Q: What does DFT (PBEsol) give for PdO (Fm-3m, #225)?
A: The atomic volume is 11.1 Å³ per atom.
Measurements on PdO (P42/mmc) find a volume of 12.23 Å³/atom (diffraction).

Task: estimate the DFT (PBEsol) result for Sr2GaTaO6 (Fm-3m) (remark: doubtful).
Answer: hole effective mass (harmonic mean over directions) 1.165 m_0

Q: What does LAK give for Sb2B3N5 (R3m, #160) (under uniaxial strain of -1% in the [0001] direction)?
A: The mean density of states in a window of roughly ±0.2 eV centred on EF is 0.247 states/eV per atom.

Q: What does WC give for RhCu (Pm-3m, #221) (pressure: 12 GPa)?
A: The mean density of states in a window of roughly ±0.2 eV centred on EF is 1.960 states/eV per atom and the average electron speed at the Fermi level is 2.722 10⁵ m/s.